Task: estimate the PBE+rVV10L result for a 2D slab of molybdenum ditelluride (MoTe2) (remark: doubtful: it includes the strain energy of another functional's geometry).
Answer: formation energy from the elements -0.16 eV per atom

Task: estimate the PBEsol result for MgSn2O5 in Cmcm (+2% uniaxial strain along [010]).
Answer: electron band mass 0.27 m₀

Task: estimate the PBEsol result for SrPb3 in Pm-3m, No. 221.
Answer: compression modulus 42 GPa

Q: What does MACE-MPA-0 (machine-learned potential) give for cubic barium ruthenate?
A: The atomic volume is 13.4 Å3/atom.
In the lab, BaRuO3 (R-3m) shows a volume of 13.78 Å³/atom (diffraction).